DFT results

Formula & Symmetry & Case & Theory & Result & lab value \\
\hline
HfSSe & P6₃mc, #186 & - & rev-vdW-DF2 & volume 23.7 Å³ per atom & - \\
lonsdaleite silicon & - & [11-20]–[0001] shear strain: +1.5% & mBJ & calculated band gap 1.10 eV & unstrained Si (4-layer polytype, P63/mmc): band gap 1.2 eV (optical transmission) \\